First-principles data

Experimentally, BaSe (Fm-3m) has a formation enthalpy of -89 kcal/mol (298.15 K). When rock-salt BaSe (Fm-3m) is calculated with rVV10, the formation enthalpy is -2.1 eV per atom.
As measured, Bi12TiO20 (I23) has a volume of 16.09 Å³/atom (293 K, diffraction). We ran LDA on Bi12TiO20 (I23) and found that its volume is 15 A^3/atom.
When BaV2O6·H2O (P2_12_12_1) is calculated with r2SCAN+D4, the lattice parameter along the a axis is 7.366 Å, the lattice constant b is 8.985 Å and the lattice parameter c is 9.652 Å.
In the lab, NaNbO3 (Pbcm) shows a band gap of 3.4 eV (approximate typical value). We ran B3LYP on antiferroelectric orthorhombic sodium metaniobate (Pbcm) and found that its calculated band gap is 4.2 eV.